Calculated properties

tetragonal SrHfO3; PBEsol; calculated band gap: 4.07 eV; vs experimental value: SrHfO3 (cubic perovskite, Pm-3m): band gap = 6.1 eV
GaB5N3As3 (space group P-6m2, no. 187); rev-vdW-DF2 (remark: doubtful); calculated band gap: 0.41 eV
KCa4AsO3 (space group P-6m2, no. 187), (10-10)-plane biaxial strain: -1%; HSE06@PBE; calculated band gap: 2.02 eV
B2NAs (space group Pm, no. 6), +4.5% [001]/[010] shear strain; GFN1-xTB (tight binding); calculated band gap: 0.00 eV
NaZn2 (space group Fd-3m, no. 227), P = 2.5 GPa; optB88-vdW; calculated band gap: 0.00 eV
quartz-type BPO4 (space group P3121); B3LYP; calculated band gap: 9.31 eV
TaMoS3Se (space group P3m1, no. 156), (0001)-plane biaxial strain: -1%; rev-vdW-DF2; calculated band gap: 0.00 eV
MgZnO2 (space group P3m1); PBEsol; calculated band gap: 1.50 eV; vs experimental value: Mg0.5Zn0.5O (alloy): band gap = 4.5 eV (film)
ordered Sc0.5Al0.5N (space group C2/m, no. 12); HSEsol; calculated band gap: 1.54 eV
rock-salt AgCl; GW (G0W0@PBE); calculated band gap: 2.18 eV; vs experimental value: band gap = 3.25 eV
TaTiSiGe (space group Pmm2, no. 25); PBEsol; calculated band gap: 0.00 eV
ordered In0.5Ga0.5Te (space group R3m, no. 160); PBE+D3 (remark: doubtful: the gap is so narrow that the bands may be crossed or inverted); calculated band gap: 0.09 eV
Th2CeO6 (space group Immm, no. 71), -1.6% [001] uniaxial strain; r2SCAN+D4; calculated band gap: 2.23 eV
Mg3P2 (space group P-3m1, no. 164); HSE06; calculated band gap: 1.84 eV; vs experimental value: Mg3P2 (Ia-3): band gap = 1.6 eV (approximate value)
beta-quartz SiO2; SCAN; calculated band gap: 6.19 eV; vs experimental value: SiO2 (phase not stated): band gap = 9.0 eV (300 K)
ordered Ge2.5Si0.5N4 (space group F-43m, no. 216); HSE06@PBE; calculated band gap: 3.19 eV
Sn2TiNbO6 (space group P4/mmm, no. 123); PBEsol; calculated band gap: 0.00 eV
YAu2 (space group P6/mmm, no. 191), P = 3 GPa; LDA+U; calculated band gap: 0.00 eV
MgLu2O4 (space group I4/mmm, no. 139), P = 1.5 GPa; PBEsol; calculated band gap: 3.37 eV
LiInO2 (space group I4_1/amd, no. 141), (001)-plane biaxial strain: -2.4%; HSE06@PBE; calculated band gap: 3.25 eV; vs experimental value: LiInO2 (I41/amd): optical gap = 4.0 eV (from a Tauc plot, at an unstated temperature, by diffuse reflectance, on a powder)
MgHg3Ge2Se8 (space group C2, no. 5); HSE06; calculated band gap: 1.33 eV
Fe5Co4Pd (space group P4/m, no. 83), under uniaxial strain of -2.4% in the [110] direction, other dimensions fixed; PBEsol; calculated band gap: 0.00 eV
NbMo4 (space group I4/mmm, no. 139); PBEsol; calculated band gap: 0.00 eV
ScAl2BiO6 (space group R3); PBE; calculated band gap: 2.78 eV
In2NP (space group P3m1, no. 156), +1.6% [1-100] uniaxial strain; LAK; calculated band gap: 0.00 eV
TiO2 (space group P4_2/mnm, no. 136), lattice parameters set to SnO2 values; HSE06; calculated band gap: 2.96 eV; vs experimental value: unstrained TiO2 (rutile, P42/mnm): band gap = 3.0 eV
ScPb2NbO6 (space group Pmm2, no. 25), (010)-plane biaxial strain: -4.5%; AM05; calculated band gap: 2.31 eV; vs experimental value: unstrained ScPb2NbO6 (alloy, Pm-3m): band gap = 3.2 eV (optical absorption edge)
AgLi2N (space group P4/mmm); LAK; calculated band gap: 0.65 eV
Ga4As3P (space group P-43m); PBE; calculated band gap: 0.48 eV; vs experimental value: Ga4As3P (alloy, F-43m): band gap = 1.72 eV (film, photoluminescence)
SnMoS4 (space group P3m1), on the lattice of SnMoSe4; vdW-DF; calculated band gap: 0.00 eV
rhombohedral BaTiO3; PBEsol; calculated band gap: 2.56 eV; vs experimental value: BaTiO3 (P4mm): band gap = 3.3 eV (n-type)
K2In2IClBr2 (space group P4mm, no. 99), lattice parameters set to Tl2In2IClBr2 values; PBE; calculated band gap: 2.33 eV